Computed values

According to DFT (PBEsol), a (10-11)-oriented film of PtAg (film thickness ca. 9 Å, Miller–Bravais indices {20-21} in the hexagonal parent, Cu substitution at the outermost Ag positions) has a calculated VBM–CBM gap of 0.00 eV.
At the DFT (r2SCAN) level, TaNb2WC4 (No. 160) shows a cell volume per atom of 11.0 Å³/atom.
According to DFT (r2SCAN), Ag-site Cd in AgSn5 (No. 69) (1 out of 4) has a D(E) averaged from about 0.4 eV below to about 0.4 eV above EF of 0.428 states/eV per atom.
According to DFT (PBEsol), Mo substituting for Zn in kesterite Cu2ZnGeS4 (I-4) (1 in 4) has a calculated gap between the highest occupied and lowest unoccupied levels of 0.000 eV and a calculated maximum gap around the Fermi energy of 0.227 eV. Measurements on undoped Cu2ZnGeS4 (I-4) find a band gap of 2.11 eV (10 K, optical transmission).